First-principles data

Task: estimate the r2SCAN meta-GGA result for hexagonal diamond Si (under biaxial strain of -1.5% in the (0001) plane).
Answer: lowest optical phonon at the zone centre (negative if imaginary) 109.5 cm⁻¹, mean lattice thermal conductivity at 300 K 129.8 W/(m K), lattice thermal conductivity across the c axis at 300 K 135.2 W/(m K), lattice thermal conductivity along the c axis at 300 K 119.0 W/(m K) and mean lattice thermal conductivity at 300 K with a single isotope of each element 137.0 W/(m K)
As measured, unstrained Si (Fd-3m) has a thermal conductivity of 1.57 W/(cm K) (rounded guide value). As measured, unstrained Si (diamond cubic, Fd-3m) has a thermal conductivity of 150 W/(m K) (300 K).

Q: What does DD-PBE0 give for RbNaO (F-43m)?
A: The calculated band gap is 3.57 eV.

Task: estimate the HSEsol result for Sc₂RuP (Amm2).
Answer: density of states within about 0.2 eV of the Fermi level 0.440 states/eV per atom and mean Fermi velocity 3.955 10⁵ m/s

Task: estimate the HSE06 hybrid DFT result for pyrite-type PbO₂.
Answer: volume 12.6 Å³ per atom
Experimentally, PbO2 (P42/mnm) has a volume of 13.88 Å³/atom (diffraction).